Computed values

* In5GaS6, sheet, on the lattice of In5GaSe6: HSE06@PBE theoretical E_gap 1.78 eV
* InBN2 in C2/m, monoclinic: hybrid DFT (HSE06) theoretical lowest direct bandgap 1.034 eV
* GeSi4 in Cm, monoclinic, biaxial ε_∥ = -1%, (100) plane: PBE0@PBE theoretical E_gap 1.60 eV; vs measured: Si0.8Ge0.2 (alloy, amorphous): optical gap 1.62 eV (film, hydrogenated (a-Si1-xGex:H), glow discharge)
* Pb3HfTi2O9 in Cmmm: revPBE (remark: doubtful) hole effective mass (harmonic mean over directions) 0.514 m0
* Os-Mg-Zn-Ga compound Os2MgZn4Ga in R-3m, rhombohedral: DFT (r2SCAN) (remark: doubtful: it includes the strain energy of another functional's geometry) E_f 0.20 eV per atom
* SrPbAsBr in Pmm2, orthorhombic: PBE+D3+SOC hole effective mass (harmonic mean over directions) 0.737 m0
* half-Heusler YNiBi, biaxial ε_∥ = -1.5%, (001) plane: hybrid DFT (HSE06) theoretical E_gap 0.28 eV
* CsCu2Cl3 (cesium copper chloride) in Cmcm, orthorhombic: PET-OMat-S (machine-learned potential) min. optical phonon freq. at Γ (imag. as negative) -59.42 1/cm
* MgCd2ZnTe4 (magnesium cadmium zinc telluride) in I-4, tetragonal: DFT (PBEsol) hole effective mass (harmonic mean over directions) 0.209 m0
* Al2ScInN4 (aluminum scandium indium nitride) in P2/m, monoclinic, [001] axis strained uniaxially by +2.4%: GW (G₀W₀@PBEsol) theoretical lowest direct bandgap 3.029 eV
* BaCaSn2O6 (barium calcium tin oxide) in Fm-3m, cubic, at the lattice parameters of BaCaTi2O6: MACE-MPA-0 (machine-learned potential) longitudinal wave velocity of the polycrystalline aggregate 7.812 km/s, S-wave velocity of the polycrystalline material 4.235 km/s, Debye temperature Θ_D from the average sound velocity 606.8 K
* α-Mg3Sb2, biaxial ε_∥ = -2.25%, (0001) plane: GLLB-SC theoretical E_gap 1.11 eV; vs measured: unstrained Mg3Sb2 (P-3m1): band gap 0.82 eV (0 K)
* wurtzite ZnTe in P63mc, hexagonal: PET-OMat-S (machine-learned potential) elastic modulus C44 17.46 GPa
* MoSi2-type Au2Al, [001] axis strained uniaxially by -2%: EAM (force field) min. optical phonon freq. at Γ (imag. as negative) 94.75 1/cm
* SrAl2PbO6 (strontium aluminum lead oxide) in P4/mmm, tetragonal: DFT (r2SCAN) cell parameter a 3.788 Å, c lattice constant 7.479 Å, mass density 6.882 g cm⁻³, average nearest-neighbor distance 2.034 Å, d_min(Pb–first shell) 2.609 Å, first-shell Pb bond distance (max.) 2.679 Å
* Mg2ZnCl6 (magnesium zinc chloride) in C2/m, monoclinic, biaxial ε_∥ = -2%, (001) plane: PBE+D3(BJ) static dielectric constant 6.2
* NbMo3S8 (niobium molybdenum sulfide) in Imm2, orthorhombic, [100] axis strained uniaxially by -2.4%: DFT (LDA) V/N 16.9 Å³/atom
* Pb4SSeTe2 in P2/m, monoclinic: PET-MAD-S 1.6 (machine-learned potential) V/N 31.6 Å³/atom
* beta-Si3N4 in P63/m, hexagonal, +4.5% axial strain along [11-20] at fixed cross-section: DFT (PBE) average nearest-neighbor distance 1.764 Å, d_min(Si–first shell) 1.756 Å, first-shell Si bond distance (max.) 1.788 Å
* ZrSn3S8 (zirconium tin sulfide) in R-3m, rhombohedral: HSE06@PBE theoretical lowest direct bandgap 1.606 eV
* Zn4InAlO7 (zinc indium aluminum oxide) in P63/mmc, hexagonal: DFT (PBE) min. optical phonon freq. at Γ (imag. as negative) 26.84 1/cm
* W-Co-Pt-Pd compound WCo3PtPd3 in P-4m2, tetragonal: DFT (PBEsol) mass density 13.85 g cm⁻³, average nearest-neighbor distance 2.580 Å, cell parameter a 3.733 Å, c lattice constant 7.526 Å, avg. NN distance at the Pd site (12 neighbors) 2.667 Å
* gamma-CuI: GFN1-xTB (tight binding) (remark: without LO-TO splitting) ω_max(Γ) 176 1/cm; vs measured: highest zone-centre phonon 133 cm⁻¹ (single crystal, 80 K, Raman)
* GeBi2Se2Te2 in I-4m2, tetragonal: TPSS (remark: doubtful: it includes the strain energy of another functional's geometry) E_f -0.14 eV per atom
* Cd5MgS2Se4 in P3m1, trigonal: r2SCAN+D3(BJ) electron band mass 0.14 m0
* HfZr4CN4 in R3m, rhombohedral: PET-MAD-S 1.6 (machine-learned potential) incompressibility 208 GPa
* Li2VNbO6 in R-3: DFT (PBE) elastic modulus C13 86.51 GPa, elastic modulus C33 276.8 GPa, elastic modulus C44 103.5 GPa, Poisson's ratio (Hill) 0.218, longitudinal wave velocity of the polycrystalline aggregate 8.124 km/s, S-wave velocity of the polycrystalline material 4.881 km/s
* Ba2MnNiO6 (barium manganese nickel oxide) in P4/mmm, tetragonal, [110] axis strained uniaxially by +1%: DFT (PBEsol) net magnetic moment μ 0.40 Bohr magnetons per atom
* InN (indium nitride), -1.5% axial strain along [0001] at fixed cross-section: PET-MAD-S 1.6 (machine-learned potential) (remark: without LO-TO splitting) ω_max(Γ) 579 1/cm; vs measured: InN (F-43m): highest zone-centre phonon 457 cm⁻¹ (film, Raman scattering)
* CdZnTe2 (cadmium zinc telluride) in P3m1, trigonal: DFT (r2SCAN) V/N 31.6 Å³/atom
* Mg2SnSe6Te, 2D sheet: DFT (PBE) average nearest-neighbor distance 2.614 Å, thickness t measured between outermost atomic centres 3.848 Å, cell parameter a 7.062 Å, first-shell ⟨d⟩ at the Te site 2.806 Å
* KInHf2Se6 (potassium indium hafnium selenide) in Amm2, orthorhombic: PET-OMat-S (machine-learned potential) E_f -0.88 eV per atom